When Zn2Sn2P3As [No. 5] is calculated with r2SCAN meta-GGA, the ΔE_f is -0.3 eV atom⁻¹.
We ran G0W0+BSE on β-beryllium oxide (+2% isotropic strain within the (110) plane) and found that its index of refraction at 589 nm (excitons included) is 1.708. Experiment gives unstrained BeO (hexagonal, P63mc) a refractive index of 1.719 (293 K).
When NiRh2 [No. 71] is calculated with r2SCAN meta-GGA, the density is 11.52 g/cm³, the mean distance to the closest neighbouring atom is 2.581 angstrom, the lattice parameter a is 2.672 angstrom, the unit-cell parameter b is 3.643 angstrom, the lattice parameter c is 7.835 angstrom and the mean Ni-site bond distance (CN = 12) is 2.617 angstrom.
When WNi2 [No. 71] (+2% isotropic strain within the (001) plane) is calculated with r2SCAN meta-GGA, the theoretical band gap E_g is 0.0 eV.
We ran DFT (PBEsol) on ZrZnAl2 [No. 123] (lattice fixed to that of ZrAuAl2) (remark: doubtful) and found that its average v_F is 7.883 10⁵ m/s.
When NaIH6 [No. 166] is calculated with DFT (PBEsol) (remark: doubtful), the lattice parameter a is 5.923 angstrom and the lattice parameter c is 14.70 angstrom.
When ordered GaP0.2Sb0.8 [No. 160] is calculated with r2SCAN meta-GGA, the theoretical band gap E_g is 0.0 eV.
When LaNiRuGe2 [I-4m2] is calculated with r2SCAN meta-GGA, the lattice parameter a is 4.101 angstrom, the lattice parameter c is 10.76 angstrom, the density is 8.149 g/cm³ and the mean distance to the closest neighbouring atom is 2.577 angstrom.
When MnB2 [P63/mmc] is calculated with HSE06 hybrid DFT (remark: doubtful; without LO-TO splitting), the maximum zone-center phonon frequency (no LO-TO splitting) is 686 1/cm.
When bromine [No. 14] is calculated with HSE06+D3(BJ), the theoretical lowest direct band-gap energy E_dir is 2.825 eV.
We ran BEEF-vdW on Ge2Bi2S5 [No. 164] (remark: without LO-TO splitting) and found that its maximum zone-center phonon frequency (no LO-TO splitting) is 265 1/cm.
We ran HSE06 hybrid DFT on ordered Sn0.1Ge0.1Si0.8 [No. 160] and found that its theoretical band gap E_g is 0.5 eV.
We ran HSE06+D3(BJ) on CdSn3O4 [No. 38] (+1% isotropic strain within the (001) plane) (remark: doubtful) and found that its theoretical band gap E_g is 0.7 eV.
When Ga2Al2Te5Se [No. 8] is calculated with HSE06+D3(BJ), the theoretical band gap E_g is 1.2 eV.
When Cr3Bi2 [No. 166] is calculated with r2SCAN meta-GGA, the electronic DOS in a window of about ±0.2 eV centered on the Fermi energy is 0.654 states/eV per atom.
We ran r2SCAN meta-GGA on TiCuGe [No. 129] (lattice fixed to that of ZrCuGe) and found that its electronic DOS in a window of about ±0.2 eV centered on the Fermi energy is 0.563 states/eV per atom, its ħω_p (directional average) is 3.822 eV, its in-plane Drude plasma frequency is 3.834 eV, its bare c-axis plasma frequency ω_p,c is 3.799 eV, its directionally averaged resistivity–mean free path product is 14.50 10⁻¹⁶ Ω m² and its resistivity–mean free path product in the basal plane is 14.94 10⁻¹⁶ Ω m².
When Sr8RuIr3 [No. 221] (+1% [111] uniaxial strain) is calculated with TM, the volume per atom is 31 Å³ per atom.
When MgScIrNi [F-43m] is calculated with vdW-DF-cx, the electronic DOS in a window of about ±0.2 eV centered on the Fermi energy is 0.371 states/eV per atom and the average v_F is 4.095 10⁵ m/s.
When Pd4S [P-421c] is calculated with r2SCAN meta-GGA, the electronic DOS in a window of about ±0.4 eV centered on the Fermi energy is 0.570 states/eV per atom.
When tin telluride [No. 166] (+0.75% isotropic strain within the (0001) plane) is calculated with optB88-vdW, the volume per atom is 36 Å³ per atom. When unstrained SnTe (Fm-3m) is measured, the volume is 31.11 Å³/atom (diffraction).
We ran DFT-LDA on HgZnSn2Bi4 [I-4] and found that its theoretical band gap E_g is 0.0 eV.
When Zr2SiSb3 [No. 115] is calculated with SevenNet-l3i5 (machine-learned potential), the G_VRH is 34.18 GPa, the Young's modulus E in the Hill approximation is 91.09 GPa, the second-order elastic constant C11 is 124.1 GPa, the second-order elastic constant C12 is 82.86 GPa, the second-order elastic constant C13 is 59.41 GPa and the second-order elastic constant C33 is 165.2 GPa.
When Hf3TiN [No. 221] is calculated with SevenNet-0 (machine-learned potential), the G_VRH is 48.66 GPa, the Young's modulus E in the Hill approximation is 133.5 GPa, the second-order elastic constant C11 is 303.7 GPa, the second-order elastic constant C12 is 108.5 GPa, the second-order elastic constant C44 is 29.31 GPa and the VRH Poisson's ratio is 0.372.
We ran HSE06 hybrid DFT on MgPtAs [No. 216] and found that its electronic DOS in a window of about ±0.2 eV centered on the Fermi energy is 0.362 states/eV per atom, its average v_F is 8.358 10⁵ m/s, its G_VRH is 31.74 GPa, its Young's modulus E in the Hill approximation is 86.98 GPa, its second-order elastic constant C11 is 145.7 GPa and its second-order elastic constant C12 is 94.49 GPa.